Calculated properties

With r2SCAN+D3(BJ), we obtain for the (010) surface of MgZn3S4 (Cm) (7.7 Å film) (remark: doubtful: it includes the strain energy of another functional's geometry) a surface energy per unit area of 0.7 J/m².
Calculations on a neutral In vacancy (9-fold site) in In5Ir (No. 140) (24-atom simulation cell, Ir-rich chemical potentials) with MACE-MPA-0 (machine-learned potential) yield a defect formation energy of 0.1 eV.
With HSE06, we obtain for Pb replacing Ta (next to 4 N and 2 O) in gamma-TaNO (on 1 of 16 sublattice sites) a calculated largest energy gap near the Fermi level of 1.628 eV, a calculated energy gap between occupied and unoccupied states of 1.628 eV, a total spin moment ms of the cell of 1 Bohr magnetons and a largest single-site spin moment (m_max) of 0.646 Bohr magnetons. Measurements on undoped TaNO (C2/m) find an optical gap of 2.15 eV (roughly, at an unstated temperature).
Calculations on a (100) slab of AlGa3Sc2N6 (No. 12) (9.1 Å thick layer) with HSE06 yield an electron affinity of 2.4 eV.
With PBEsol, we obtain for a (110) slab of TcSrO3 (No. 12) (10.4 Å thick layer) an electron affinity of 3.2 eV.
Calculations on CrTi5C2N4 (No. 1) with r²SCAN yield a unit cell dimension a of 3.006 angstrom, a b-axis length of 5.193 angstrom and a lattice parameter c of 7.937 angstrom.
With HISS, we obtain for a (0001) film of Fe7Ni2 (about 7 Å thick ({111} on the underlying cubic axes), with Co for the outermost Fe) a magnetic moment per atom of 2.4 μB/atom.
Calculations on Ir2WMoZr2Hf2 (No. 115) with LDA yield a density of states N(E) averaged over approximately EF ± 0.4 eV of 0.730 states/eV per atom and a mixing energy relative to HfZrMoIr and HfZrWIr in the F-43m structure of 0.125 meV atom⁻¹.
Calculations on Zn replacing Ni in NiPt5P (No. 123) (on 1 of 4 sublattice sites) with r²SCAN (remark: doubtful: the cells may be in different spin or electronic states, so their differences needn't come from the stated change) yield a total spin moment ms of the cell of 5.617 Bohr magnetons.
Calculations on Ga5Zn2Ti5 (No. 12) with SevenNet-l3i5 (machine-learned potential) yield a Hill shear modulus of 35.15 GPa, an isotropic Young's modulus in the Voigt–Reuss–Hill (VRH) scheme of 95.51 GPa and an isotropic Poisson ratio (VRH) of 0.359.
Calculations on As replacing Te in InAgSeTe (No. 160) (on 1 of 7 sublattice sites) with HISS yield a density of states N(E) averaged over approximately EF ± 0.4 eV of 0.179 states/eV per atom.
Calculations on Ba2LaAcO4I2 (Amm2) with PBEsol yield a bulk modulus B of 37 GPa.
With r²SCAN, we obtain for Mo replacing Nb (next to 2 As and 4 P) in Nb3TaAs2P2 (No. 1) (on 1 of 9 sublattice sites) a substitution energy of 1.0 eV.
Calculations on Ca2RuPt3Si4 (P-4m2) with optB88-vdW yield a density of states N(E) averaged over approximately EF ± 0.4 eV of 0.393 states/eV per atom.
With optPBE-vdW, we obtain for a neutral Zr self-interstitial in Zr3MgC2 (No. 194) (supercell of 36 atoms) a density of states N(E) averaged over approximately EF ± 0.4 eV of 0.502 states/eV per atom.
Calculations on AuNi4Ti (No. 216) with r2SCAN+rVV10 yield a density of states N(E) averaged over approximately EF ± 0.4 eV of 0.700 states/eV per atom.